Computed values

## SrPdO3 (space group Pnma)
hybrid DFT (HSE06) results
theoretical smallest direct band-gap energy Eg,dir: 1.28 eV
theoretical Eg (with SOC): 1.27 eV

## BaSe2 (space group I4/mcm)
hybrid DFT (HSE06) results
theoretical smallest direct band-gap energy Eg,dir: 2.35 eV

## CuGaTeS (space group Cc)
hybrid DFT (HSE06) results
theoretical smallest direct band-gap energy Eg,dir: 1.62 eV
theoretical Eg (with SOC): 1.54 eV

## Mn5MoO13 (space group P-3)
r2SCAN+U+rVV10 results
theoretical smallest direct band-gap energy Eg,dir: 2.30 eV

## Hf2TiO6 (space group Cc)
hybrid DFT (HSE06) results
theoretical smallest direct band-gap energy Eg,dir: 4.97 eV
theoretical Eg (with SOC): 4.90 eV

## Cs2Pb2O3 (space group I4_1/a)
hybrid DFT (HSE06) results
theoretical smallest direct band-gap energy Eg,dir: 3.32 eV
theoretical Eg (with SOC): 3.19 eV
crystallographic density Dx: 4.71 g/cm3
decomposition energy (negative if stable): 44 meV per atom

## Be4HfN4 (space group P2/c)
hybrid DFT (HSE06) results
theoretical smallest direct band-gap energy Eg,dir: 3.69 eV
theoretical Eg (with SOC): 3.34 eV

## β-KrF2 (space group P42/mnm)
hybrid DFT (HSE06) results
theoretical smallest direct band-gap energy Eg,dir: 5.04 eV

## PtAlF7 (space group P2_1/c)
hybrid DFT (HSE06) results
theoretical smallest direct band-gap energy Eg,dir: 2.99 eV

## Be2BPN4 (space group Pc)
DFT (r2SCAN) results
theoretical smallest direct band-gap energy Eg,dir: 6.02 eV

## Ca5Sn2 (space group Cccm)
hybrid DFT (HSE06) results
theoretical smallest direct band-gap energy Eg,dir: 0.48 eV
theoretical Eg (with SOC): 0.09 eV

## calcite-type CrBO3
DFT (r2SCAN) results
theoretical smallest direct band-gap energy Eg,dir: 2.66 eV

## Rb2V(PO4)2 (space group P-1)
r2SCAN+U results
theoretical smallest direct band-gap energy Eg,dir: 0.96 eV

## SrZrN2 (space group P6_3/mmc)
hybrid DFT (HSE06) results
theoretical smallest direct band-gap energy Eg,dir: 1.88 eV
theoretical Eg (with SOC): 1.42 eV

## FrGeCl3 (space group Pm-3m)
hybrid DFT (HSE06) results
theoretical smallest direct band-gap energy Eg,dir: 1.36 eV
theoretical Eg (with SOC): 1.21 eV

## Ni3MnO4 (space group Pm-3m)
r2SCAN+U results
theoretical smallest direct band-gap energy Eg,dir: 1.76 eV

## AlRhF6 (space group R32)
hybrid DFT (HSE06) results
theoretical smallest direct band-gap energy Eg,dir: 3.92 eV

## Nd2ThO4Te (space group P4/mmm)
hybrid DFT (HSE06) results
remark: 4f levels left out
theoretical smallest direct band-gap energy Eg,dir: 2.92 eV
theoretical Eg (with SOC): 2.22 eV

## Sc3InO6 (space group Ia-3)
DFT (r2SCAN) results
theoretical smallest direct band-gap energy Eg,dir: 3.74 eV
theoretical Eg (with SOC): 3.64 eV

## Al4Ge3O12 (space group P2/m)
hybrid DFT (HSE06) results
theoretical smallest direct band-gap energy Eg,dir: 4.79 eV

## HgWSe2 (space group P6_3/mmc)
hybrid DFT (HSE06) results
theoretical smallest direct band-gap energy Eg,dir: 0.94 eV
theoretical Eg (with SOC): 0.67 eV

## YNHCl (space group R-3m)
hybrid DFT (HSE06) results
theoretical smallest direct band-gap energy Eg,dir: 4.21 eV

## 9R-SiC (space group R3m)
hybrid DFT (HSE06) results
theoretical smallest direct band-gap energy Eg,dir: 4.45 eV
crystallographic density Dx: 3.24 g/cm3
decomposition energy (negative if stable): -275 meV per atom
experiment: SiC (3C, F-43m): smallest direct gap = 6.0 eV (298 K); SiC (moissanite, P63mc): density = 3.22 g/cm³ (synthetic)

## La3Au3Sb4 (space group I-43d)
hybrid DFT (HSE06) results
theoretical smallest direct band-gap energy Eg,dir: 1.04 eV
theoretical Eg (with SOC): 0.77 eV
experiment: smallest direct gap = 0.7 eV (polycrystal, optical reflectivity), band gap = 0.15 eV (polycrystal, optical reflectivity)

## ErOF (space group Pnma)
hybrid DFT (HSE06) results
remark: 4f levels left out
theoretical smallest direct band-gap energy Eg,dir: 7.40 eV
theoretical Eg (with SOC): 7.31 eV

## BS (space group R-3m)
hybrid DFT (HSE06) results
theoretical smallest direct band-gap energy Eg,dir: 4.51 eV
crystallographic density Dx: 2.22 g/cm3
decomposition energy (negative if stable): 11 meV per atom

## PdThSe2 (space group P2_1/c)
hybrid DFT (HSE06) results
theoretical smallest direct band-gap energy Eg,dir: 1.21 eV
theoretical Eg (with SOC): 1.19 eV

## α-SnTe
hybrid DFT (HSE06) results
theoretical smallest direct band-gap energy Eg,dir: 0.34 eV
experiment: SnTe (NaCl type, Fm-3m): band gap = 0.3 eV

## AmF2 (space group Pnma)
hybrid DFT (HSE06) results
theoretical smallest direct band-gap energy Eg,dir: 1.74 eV

## BaYHO2 (space group P3221)
DFT (r2SCAN) results
theoretical smallest direct band-gap energy Eg,dir: 4.61 eV

## Ba2SiS3F2 (space group Pnma)
hybrid DFT (HSE06) results
theoretical smallest direct band-gap energy Eg,dir: 4.58 eV

## CdZn3O4 (space group Cm)
r2SCAN+rVV10 results
theoretical smallest direct band-gap energy Eg,dir: 0.70 eV
experiment: CdZn3O4 (alloy, P63mc): band gap = 2.46 eV (film, near-band-edge luminescence)